Crystal	Symmetry	Case	Method	Remark	Result	experiment
CsKO2	C2/c	-	HSE06	-	calculated smallest direct gap 3.431 eV; harmonic mean of the directional hole effective masses 3.461 mₑ	-
β-zirconium monosilicide	Cmcm, #63	-	r2SCAN+D3(BJ)	-	DOS within ~0.2 eV of EF 0.252 states/eV per atom; average electron speed at the Fermi level 5.167 10⁵ m/s	-
Mg2HfGeO6	R3	R3 order with 23% unlike pairs	MACE-MPA-0 (machine-learned potential)	-	ΔHf -2.71 eV atom⁻¹	-
cubic Li3BiO4	I-43m, #217	-	r²SCAN	-	Voigt–Reuss–Hill shear modulus 49.54 GPa; E_VRH 125.6 GPa; elastic stiffness coefficient c11 129.6 GPa; elastic stiffness coefficient c12 70.29 GPa; elastic stiffness coefficient c44 69.86 GPa	-
tetragonal Rh3IrAl4	P4/mmm, #123	+2% biaxial strain in (110), no Poisson relaxation	LDA	-	DOS within ~0.2 eV of EF 0.352 states/eV per atom	-
trigonal Ni2Co4Al3	P-3m1, #164	-	r²SCAN	-	polycrystalline transverse sound velocity 3.182 km s⁻¹; ΘD (elastic) 469.1 K	-
hexagonal ordered HfZrCSe0.5S0.5	P-6m2, #187	P-6m2-type order, 32% pairs of dissimilar atoms	HSE06	-	calculated band-gap energy 0.00 eV	-
cubic Mn4N (tetramanganese nitride)	Pm-3m, #221	+3% biaxial strain in (110), no Poisson relaxation	MS1	-	net magnetization 2.11 μB per atom	unstrained Mn4N (Pm-3m): saturation moment per atom 0.192 μB (0 K)
ScInGaCoO6	R3	-	PBE0	-	calculated smallest direct gap 5.346 eV	-
rhombohedral Pd4Cd3	R-3, #148	using the Pd4In3 cell parameters	r²SCAN	-	DOS within ~0.4 eV of EF 0.353 states/eV per atom; elastic stiffness coefficient c11 170.6 GPa; elastic stiffness coefficient c12 91.35 GPa; elastic stiffness coefficient c13 71.22 GPa; elastic stiffness coefficient c33 202.9 GPa; elastic stiffness coefficient c44 12.55 GPa	-
orthorhombic CrAg5	Cmmm, #65	up-up-down spin configuration	PBEsol	-	net magnetization 0.25 μB per atom	-
rhombohedral KTlMnSnI6	R3, #146	-	PET-OMat-S (machine-learned potential)	-	elastic stiffness coefficient c44 6.23 GPa; Hill-averaged Poisson ratio 0.357; vL (polycrystal) 2.287 km s⁻¹; polycrystalline transverse sound velocity 1.078 km s⁻¹; ΘD (elastic) 104.0 K	-
cubic FeTe (iron(II) telluride)	Fm-3m, #225	-	r²SCAN	not the ground state; doubtful	volume per atom 21.8 Å^3/atom	FeTe (P63/mmc): volume 17.67 Å³/atom (diffraction)
hexagonal ordered Lu2In0.5Ga0.5N	P-6m2, #187	using the Y4InGaN2 cell parameters	r²SCAN	-	bulk elastic modulus 68 GPa	-
orthorhombic TiCo6Si5	Cmmm, #65	pressure: 6 GPa	HISS	-	DOS within ~0.4 eV of EF 0.127 states/eV per atom; electron spin polarization in an energy window around EF 99.61 %; maximum local spin moment 1.251 Bohr magnetons	-
orthorhombic CaLaCuSSe2	Cmcm, #63	-	PBEsol	-	a-axis lattice constant 4.007 angstrom; lattice parameter b 12.75 angstrom; lattice parameter c 10.79 angstrom; density 5.212 g/cm^3; nearest-neighbor distance averaged over all atoms 2.568 angstrom	-
In5GaP5Sb	Pmm2	-	MACE-MPA-0 (machine-learned potential)	-	lowest optical phonon frequency at Γ (imaginary shown as negative) 38.21 1/cm	-
orthorhombic Cu3BrI2	Imm2, #44	-	MS-PBEl	-	ΔHf -0.11 eV atom⁻¹	-
monoclinic ordered ScIn2Te1.5S2.5	Pm, #6	+0.75% shear, axes [100] and [010]	r2SCAN+D3(BJ)	-	DOS within ~0.4 eV of EF 0.309 states/eV per atom; elastic strain energy 0.099 meV/atom; shear stress τ 0.153 GPa	-
trigonal Ca2MnI6	P-31m, #162	pressure: 1 GPa	r2SCAN+rVV10	-	maximum local spin moment 4.483 Bohr magnetons	-
MgPbSnTe3	P3m1	+3% uniaxial strain along [0001], other dimensions held	HSE06	-	nearest-neighbor distance averaged over all atoms 3.113 angstrom; shortest Pb–X distance (X in the first shell) 3.213 angstrom; maximum first-shell bond length around lead 3.345 angstrom	-
SnTeS4	P2/m	+3% shear strain between [100] and [010]	r2SCAN+D3(BJ)	-	me* 0.43 mₑ	-
hexagonal Na3Sc3Ga2N6	P-6, #174	(0001) biaxial strain, ε = +0.8%	PBEsol	-	calculated band-gap energy 0.00 eV	-
Zr3Pd4Sb2As2	I-42m	-	PBEsol	-	me* 0.27 mₑ	-
cubic CaZn7O12	Im-3, #204	-	WC	-	DOS within ~0.4 eV of EF 0.797 states/eV per atom	-
orthorhombic PdCu2Si	Amm2, #38	-	RPA@r2SCAN	-	ΔE (vs. I4/mmm phase) 15.18 meV/atom	-
orthorhombic LaCu2BiO2Te2	Cmm2, #35	P4mm ordering	HSE06	-	calculated band-gap energy 0.67 eV	-
IrAuS4	P2/m	+0.75% biaxial strain in the (001) plane	ωB97X	-	calculated band-gap energy 5.56 eV	-
tetragonal Pb2Hg2ZnTe5	I-4m2, #119	-	PBEsol	-	density 6.733 g/cm^3; nearest-neighbor distance averaged over all atoms 2.836 angstrom; a-axis lattice constant 4.623 angstrom; lattice parameter c 35.06 angstrom; average of the 4 shortest interatomic distances from the Pb site 3.111 angstrom	-
orthorhombic ordered Zn0.5Hg0.5S0.75Te0.25	Pmmm, #47	-	r²SCAN	-	ΔHf -0.18 eV atom⁻¹	-
tetragonal NbAs (niobium arsenide)	I4_1md, #109	+1.12% shear, axes [001] and [110]	r2SCAN-L	-	elastic strain energy 0.529 meV/atom; shear stress τ 0.859 GPa	-
tetragonal Nb8Cr	I4/mmm, #139	-	GFN1-xTB (tight binding)	-	volume per atom 18.0 Å^3/atom	-